rVV10 run on 1T-NbSe2 (space group P-3m1), at 2 GPa finished: lattice constant a = 3.492 Å, lattice constant c = 6.176 Å, density = 6.386 g/cm³, mean distance to the nearest neighbour = 2.630 Å, shortest distance from Nb to its first shell of neighbours = 2.630 Å, longest distance from Nb to its first shell of neighbours = 2.630 Å; vs expt.: NbSe2 (2H, P63/mmc) at ambient pressure: density = 6.3 g/cm³; NbSe2 (CdI2 type, P-3m1) at ambient pressure: a = 3.53, c = 6.29 Å (listed with 1050 C)
SevenNet-l3i5 (machine-learned potential) run on Ba3GeO5 (space group P-43m) finished: volume = 20.0 Å³/atom
r²SCAN run on GaAl2Zn6V3 (space group C2/m), biaxial ε∥ = -2.25%, (001) plane (remark: without LO-TO splitting) finished: highest zone-center phonon frequency = 391 cm-1
HSE12+SOC run on AgPtCa6 (space group Amm2), uniaxial strain ε = +1.5% along [010] finished: density of states within about 0.2 eV of the Fermi level = 0.546 states/eV per atom, energy relative to the unstrained cell = 0.420 meV/atom, uniaxial stress, positive in tension = 0.315 GPa
mBEEF run on Cu3BiS4 (space group I-42m) finished: calculated band gap = 0.00 eV
HSE06 run on CdZn2SeTe2 (space group P2), -1.2% uniaxial strain along [010] finished: lowest optical phonon at the zone centre (negative if imaginary) = 31.24 cm⁻¹
LDA run on Ga2Al2Te3SSe2 (space group P1) (remark: doubtful: it includes the strain energy of another functional's geometry) finished: formation energy = -0.50 eV/atom
r²SCAN run on CdLiAs (space group P63mc) (remark: doubtful: the gap is so narrow that the bands may be inverted) finished: hole mass (harmonic mean over directions) = 0.114 m_e
r2SCAN+rVV10 run on PdSiS3 (space group C2/m), uniaxial strain ε = -2.25% along [010] (remark: without LO-TO splitting) finished: highest zone-center phonon frequency = 583 cm-1
LDA run on NiSi (space group P63/mmc) (remark: without LO-TO splitting) finished: highest zone-center phonon frequency = 379 cm-1; vs expt.: NiSi (Pnma): highest zone-centre phonon = 398 cm⁻¹ (film, Raman scattering at room temperature)
r²SCAN run on Y2MgF8 (space group C2/m), uniaxial strain ε = -1.5% along [010] finished: longest distance from Mg to its first shell of neighbours = 1.996 Å, mean transverse strain = 0.339 %
rVV10 run on ordered AuBr1.5Cl0.5 (space group Pm), pressure: 8 GPa finished: calculated band gap = 0.00 eV
MACE-MPA-0 (machine-learned potential) run on In2Zr4BC (space group P-3m1) finished: formation energy = -0.60 eV/atom
r²SCAN run on BaCuZnSn (space group R3m), on the lattice of BaCuZnAl finished: lowest optical phonon at the zone centre (negative if imaginary) = 57.82 cm⁻¹
r²SCAN run on Rb2CP2 (space group C2/m) finished: lowest optical phonon at the zone centre (negative if imaginary) = 11.81 cm⁻¹, mean electronic relative permittivity = 3.607, long-wavelength refractive index (mean over directions) = 1.899
r²SCAN run on thallium hexafluorophosphate (space group R-3m) (remark: without LO-TO splitting) finished: highest zone-center phonon frequency = 797 cm-1
WC run on AuKC2 (space group P42/mmc), biaxial ε∥ = -1.2%, (001) plane finished: energy relative to the unstrained cell = 5.519 meV/atom, mean in-plane stress, positive in tension = -2.971 GPa
r²SCAN run on Cu6BSn2 (space group Fm-3m) (remark: doubtful) finished: density of states within about 0.2 eV of the Fermi level = 0.330 states/eV per atom
PBEsol run on Cs4Mg2Pb2As3P (space group Fmm2) (remark: without LO-TO splitting) finished: highest zone-center phonon frequency = 221 cm-1
r²SCAN run on AlAu2Pt (space group I4/mcm) finished: density = 15.94 g/cm³, mean distance to the nearest neighbour = 2.649 Å, lattice constant a = 5.510 Å, lattice constant c = 8.457 Å, mean distance from the Au site to its 13 nearest neighbours = 2.886 Å
LDA run on manganese ditelluride (space group P-3m1) finished: net magnetic moment = 0.73 μB/atom
r²SCAN run on GaPdZr (space group P-6m2) finished: formation energy = -0.76 eV/atom
MACE-MPA-0 (machine-learned potential) run on ordered In0.5Ga0.5P0.5Sb0.25As0.25 (space group P2) finished: volume = 26.6 Å³/atom
vdW-DF3-opt1 run on mercury(II) molybdate (space group C2/c), biaxial ε∥ = -2.4%, (100) plane finished: volume = 13.2 Å³/atom; vs expt.: unstrained HgMoO4 (C2/c): volume = 13.58 Å³/atom (diffraction)
HISS run on ordered Hf0.5Zr1.5Ag (space group P4mm) finished: volume = 21.3 Å³/atom
HSE06 run on AlCoIrTi (space group F-43m) finished: lowest optical phonon at the zone centre (negative if imaginary) = 188.1 cm⁻¹
PBEsol run on MoVSi4 (space group C2/m) finished: elastic Debye temperature = 752.6 K
r²SCAN run on Pt3Y2Ca (space group P4/mmm), with the lattice vectors of CaSc2Pt3 finished: phonon-limited resistivity at 300 K = 6.5 μΩ cm
rMS-RPBEl run on ThLi2Rb2O4 (space group C2/m), biaxial ε∥ = +0.75%, (010) plane finished: energy relative to the unstrained cell = 0.556 meV/atom, mean in-plane stress, positive in tension = 0.781 GPa
BLYP run on BiLaRb2Te2S2 (space group P2/m) finished: mean electron effective mass = 0.25 m_e
LDA run on BaAgAs (space group P-6m2) finished: bulk modulus = 59 GPa
TASK run on wurtzite InSb (space group P63mc), +5.4% shear strain between [1-100] and [0001] finished: calculated smallest direct gap = 0.279 eV; vs expt.: unstrained InSb (F-43m): band gap = 0.17 eV (298 K, direct)